DFT results

- Cd2Mg3S3Se2 (Imm2, orthorhombic), (010) plane strained biaxially by -1.6%: HSE06 calculated bandgap energy 2.77 eV
- CdZnSe2 (Amm2): HSE06 (remark: doubtful) calculated bandgap energy 0.34 eV; vs observed: CdZnSe2 (alloy, F-43m): band gap 2.1 eV (experimental value quoted from Adachi's 2009 compilation)
- Al4CuGe2Sc (R-3m, rhombohedral), +1.2% shear deformation between [0001] and [11-20]: HSE06 calculated bandgap energy 0.00 eV
- Ca2CoAlO6 (C2/m), on the lattice of Ca2IrAlO6: HSEsol (remark: doubtful: the run may have ended in a false, metastable or unconverged electronic or spin state) calculated bandgap energy 0.00 eV